DFT-r2SCAN run on rhombohedral BaIrNiGa [No. 160] (remark: doubtful) finished: phonon contribution to the basal-plane electrical resistivity at 300 K = 63.23 μΩ-cm, phonon-limited resistivity along the c axis at 300 K = 405.1 μΩ-cm, electron-phonon coupling strength λ = 0.355, conduction-electron mean free path at 300 K = 3.744 nm
DFT-PBEsol run on Ag2LaPtGa [I4mm], on the lattice of Mg2LaPtGa finished: phonon contribution to the basal-plane electrical resistivity at 300 K = 24.91 μΩ-cm, phonon-limited resistivity along the c axis at 300 K = 25.18 μΩ-cm, electron-phonon coupling strength λ = 0.307, conduction-electron mean free path at 300 K = 8.463 nm
DFT-r2SCAN run on hexagonal SrSi2 [No. 186] (remark: doubtful) finished: phonon contribution to the basal-plane electrical resistivity at 300 K = 31.77 μΩ-cm, phonon-limited resistivity along the c axis at 300 K = 29.80 μΩ-cm, electron-phonon coupling strength λ = 0.126, conduction-electron mean free path at 300 K = 24.71 nm
DFT-PBEsol run on hexagonal Rh2Sb [No. 194] finished: phonon contribution to the basal-plane electrical resistivity at 300 K = 29.71 μΩ-cm, phonon-limited resistivity along the c axis at 300 K = 44.20 μΩ-cm, electron-phonon coupling strength λ = 0.516, conduction-electron mean free path at 300 K = 3.525 nm
DFT-r2SCAN run on tetragonal BaAgAl3 [No. 107] finished: phonon contribution to the basal-plane electrical resistivity at 300 K = 21.12 μΩ-cm, phonon-limited resistivity along the c axis at 300 K = 33.46 μΩ-cm, electron-phonon coupling strength λ = 0.504, conduction-electron mean free path at 300 K = 6.505 nm
DFT-r2SCAN run on tetragonal NbAsP [No. 129], on the lattice of HfAsP finished: phonon contribution to the basal-plane electrical resistivity at 300 K = 44.46 μΩ-cm, phonon-limited resistivity along the c axis at 300 K = 117.5 μΩ-cm, electron-phonon coupling strength λ = 0.841, conduction-electron mean free path at 300 K = 2.781 nm
DFT-r2SCAN run on hexagonal Ti4C2AsP [No. 187] finished: phonon contribution to the basal-plane electrical resistivity at 300 K = 51.61 μΩ-cm, phonon-limited resistivity along the c axis at 300 K = 62.51 μΩ-cm, electron-phonon coupling strength λ = 0.740, conduction-electron mean free path at 300 K = 2.659 nm
DFT-r2SCAN run on tetragonal ScZr4TiSi4 [No. 83] finished: phonon contribution to the basal-plane electrical resistivity at 300 K = 95.92 μΩ-cm, phonon-limited resistivity along the c axis at 300 K = 67.28 μΩ-cm, electron-phonon coupling strength λ = 0.451, conduction-electron mean free path at 300 K = 2.805 nm
DFT-PBEsol run on hexagonal LaIrNi [No. 187] (remark: doubtful) finished: phonon contribution to the basal-plane electrical resistivity at 300 K = 50.45 μΩ-cm, phonon-limited resistivity along the c axis at 300 K = 27.50 μΩ-cm, electron-phonon coupling strength λ = 0.118, conduction-electron mean free path at 300 K = 21.62 nm
DFT-r2SCAN run on TaGaAs [P4/nmm] finished: phonon contribution to the basal-plane electrical resistivity at 300 K = 17.79 μΩ-cm, phonon-limited resistivity along the c axis at 300 K = 64.30 μΩ-cm, electron-phonon coupling strength λ = 0.517, conduction-electron mean free path at 300 K = 7.337 nm
DFT-PBEsol run on TiTaInC [P-6m2], on the lattice of TiVInC finished: phonon contribution to the basal-plane electrical resistivity at 300 K = 17.34 μΩ-cm, phonon-limited resistivity along the c axis at 300 K = 34.81 μΩ-cm, electron-phonon coupling strength λ = 0.219, conduction-electron mean free path at 300 K = 12.62 nm
DFT-PBEsol run on body-centered cubic Mo, +3% uniaxial strain along [001] finished: phonon contribution to the basal-plane electrical resistivity at 300 K = 5.832 μΩ-cm, phonon-limited resistivity along the c axis at 300 K = 5.926 μΩ-cm, electron-phonon coupling strength λ = 0.452, conduction-electron mean free path at 300 K = 11.74 nm; vs experimental value: unstrained Mo (Im-3m): resistivity 5.2 μΩ cm (293 K), electron–phonon coupling constant 0.41 (by McMillan's formula, inverted McMillan formula from Tc and the Debye temperature); unstrained Mo (bcc, Im-3m): resistivity 5.2 μΩ cm (273 K)
DFT-r2SCAN run on tetragonal SrTiPd2Al [No. 119], on the lattice of SrScPd2Al finished: phonon contribution to the basal-plane electrical resistivity at 300 K = 86.73 μΩ-cm, phonon-limited resistivity along the c axis at 300 K = 277.3 μΩ-cm, electron-phonon coupling strength λ = 0.698, conduction-electron mean free path at 300 K = 1.642 nm
DFT-r2SCAN run on hexagonal Mg3AuAl3Si2 [No. 189] finished: phonon contribution to the basal-plane electrical resistivity at 300 K = 24.05 μΩ-cm, phonon-limited resistivity along the c axis at 300 K = 19.34 μΩ-cm, electron-phonon coupling strength λ = 0.273, conduction-electron mean free path at 300 K = 12.59 nm
DFT-r2SCAN run on Lu3Zr2N4 [P-3m1], on the lattice of Y3Zr2N4 finished: phonon contribution to the basal-plane electrical resistivity at 300 K = 56.75 μΩ-cm, phonon-limited resistivity along the c axis at 300 K = 123.8 μΩ-cm, electron-phonon coupling strength λ = 0.591, conduction-electron mean free path at 300 K = 3.050 nm
DFT-PBEsol run on trigonal HfTa2W3 [No. 164], on the lattice of TiTa2W3 finished: phonon contribution to the basal-plane electrical resistivity at 300 K = 12.80 μΩ-cm, phonon-limited resistivity along the c axis at 300 K = 14.46 μΩ-cm, electron-phonon coupling strength λ = 0.597, conduction-electron mean free path at 300 K = 5.761 nm